First-principles data

Mo₁₅Ca₈SbO₃₂ (C2) | r2SCAN+U | formation energy per atom: -2.3 eV atom⁻¹
GaZn₂CuTe₄ (I-42m) | an optimally tuned hybrid with spin-orbit coupling | calculated E_g: 1.7 eV
GaZnPS (P3m1), V(Ga)[0] | r2SCAN | total magnetic moment change ΔM upon vacancy formation: 1.65 μB
alpha-GeS | the study of doping limits (r2SCAN+rVV10, against HSE06's band edges) | n-type dopability limit below the conduction-band minimum (CBM): 0.64 eV | p-type doping limit relative to the valence band maximum: -0.28 eV
Sn₅SbTe₄ (I4/m) | r2SCAN+rVV10 | K_0: 48 GPa
GaAg₅ (C2/m) | r2SCAN+rVV10 | crystal density: 10.08 g cm⁻³ | ΔE vs. competing phases: 16 meV per atom | cohesive energy: 3.15 eV atom⁻¹ | density of states at the Fermi energy: 0.28 per eV per atom
RuCr₂ (Fd-3m), (331) face | r2SCAN | surface energy γ: 2.6 J m-2
Bi2Ga4S9 (P21/m) | r2SCAN+rVV10 | magnetic moment: 0.0 μB per atom
ReNiBa₂O₆ (Fm-3m) | r2SCAN (remark: the magnetic order is undecided) | maximum local magnetic moment: 1.70 μB | saturation magnetization: 0.27 T | magnitude of the spin polarization at the Fermi level: 100 % | E(lowest non-FM order) − E(FM): 2 meV per magnetic atom [experiment: saturation moment per atom = 0.1 μB; ReNiBa2O6 (six-layer hexagonal, P3m1): ordered moment = 1.6 μB (for Ni, along c, neutron powder diffraction)]
ZnPtPr₂ (P2₁/m), (010) face | RPA, on RPBE's structures | E_ads^RPA(CO): -1.61 eV
CaLa4N4 (I4/m) | PBEsol | crystal density: 6.11 g cm⁻³ | ΔE vs. competing phases: 28 meV per atom | density of states at the Fermi energy: 0.28 per eV per atom
SnZn₂SiN₄ (Pmn2₁) | r2SCAN | optical dielectric constant calculated with r2SCAN: 5.61
InZnON (Pca2₁) | r2SCAN+rVV10 | magnetic moment: 0.0 μB per atom
MgNa₂SiO₄ (Pc), (10-2) face | r2SCAN (remark: may be polar) | surface energy γ: 1.1 J m-2
ZnSiAsP (I2₁2₁2₁), V(Zn)[0] | r2SCAN | total magnetic moment change ΔM upon vacancy formation: 0.00 μB
FeSi15(CN2)8N16 (P1) | r2SCAN | volume: 13 Å^3/atom
GaFe₂Y (Pmma) | r2SCAN | crystal density: 6.55 g cm⁻³ | ΔE vs. competing phases: 87 meV per atom | cohesive energy: 4.37 eV atom⁻¹ | density of states at the Fermi energy: 0.53 per eV per atom
MoNb₂Ti₃ (P2₁/m), (10-1) face | the study of adsorption in HSE06 (starting from r2SCAN's structures) | oxygen adsorption energy calculated with the HSE06 hybrid functional: -2.928 eV
SnCdCu₂Te₂Se₂ (Fmm2) | r2SCAN+rVV10 | volume: 27 Å^3/atom
Fe₂MoB₄ (Immm) | r2SCAN | maximum local magnetic moment: 1.92 μB | saturation magnetization: 0.00 T | magnitude of the spin polarization at the Fermi level: 0.00 % | E(lowest non-FM order) − E(FM): -86 meV per magnetic atom
InZnAsSe (R3m), (11-20) face | the study of adsorption in HSE06 (starting from r2SCAN+rVV10's structures) | hydrogen adsorption energy calculated with the HSE06 hybrid functional: 0.51 eV
PbGe₇ (P-43m), (210) face | r2SCAN | surface energy γ: 0.8 J m-2
InV₇ (I4/mmm) | r2SCAN | crystal density: 6.58 g cm⁻³ | cohesive energy: 4.40 eV atom⁻¹ | density of states at the Fermi energy: 0.65 per eV per atom
chalcopyrite InLiS₂ | HSE06 | calculated E_g: 3.3 eV [experiment: InLiS2 (orthorhombic, Pna21): band gap = 3.57 eV (direct)]